Computed values

r²SCAN run on GaIr2O6 (space group No. 150) finished: bulk modulus B0 = 255 GPa
r²SCAN run on double perovskite Ba2MoO6Zn finished: bulk modulus B0 = 141 GPa
r²SCAN run on antiperovskite Eu3OPb finished: bulk modulus B0 = 53 GPa
r²SCAN run on OTi6 (space group No. 163) finished: bulk modulus B0 = 141 GPa
r2SCAN+rVV10 run on CaSb2Te4 (space group No. 166) finished: bulk modulus B0 = 32 GPa
r2SCAN+U run on Sm2MnTiO6 (space group P21/c) finished: bulk modulus B0 = 173 GPa
r²SCAN run on Ag3AsO4 (silver arsenate) (space group No. 164) finished: bulk modulus B0 = 74 GPa
r²SCAN run on K6MnTe4 (space group No. 186) finished: bulk modulus B0 = 17 GPa
r²SCAN run on YTh3As4 (space group Pm-3m) finished: bulk modulus B0 = 101 GPa
r²SCAN run on CuY3 (space group No. 62) finished: bulk modulus B0 = 49 GPa
r²SCAN run on CdNaO2Rb (space group No. 12) finished: bulk modulus B0 = 41 GPa
r²SCAN run on MAB phase manganese aluminum boride finished: bulk modulus B0 = 138 GPa
r²SCAN run on Co5MnZn4 (space group No. 123) finished: bulk modulus B0 = 142 GPa
r²SCAN run on C15 Cr2Hf finished: bulk modulus B0 = 63 GPa
r²SCAN run on HfNi4P2 (space group No. 136) finished: bulk modulus B0 = 216 GPa
r²SCAN run on VGe2 (vanadium digermanide) (space group No. 180) finished: bulk modulus B0 = 145 GPa
r2SCAN+U run on CuGd3O6 (space group No. 36) finished: bulk modulus B0 = 134 GPa
r²SCAN run on W2As3 (space group C2/m) finished: bulk modulus B0 = 144 GPa
r²SCAN run on CuGe2LaPt (space group No. 129) finished: bulk modulus B0 = 117 GPa
r²SCAN run on CaPd5 (space group No. 191) finished: bulk modulus B0 = 129 GPa
r2SCAN+rVV10 run on wolframite-type MgWO4 (space group P2/c) finished: bulk modulus B0 = 155 GPa [experimental value: bulk modulus 160 GPa (wolframite, powder, high-pressure x-ray diffraction)]
r²SCAN run on K2NaH2IO6·4H2O (space group No. 2) finished: bulk modulus B0 = 34 GPa
r²SCAN run on BaMn4P4Y (space group No. 123) finished: bulk modulus B0 = 62 GPa
r²SCAN run on TeO3 (tellurium trioxide) (space group No. 167) finished: bulk modulus B0 = 112 GPa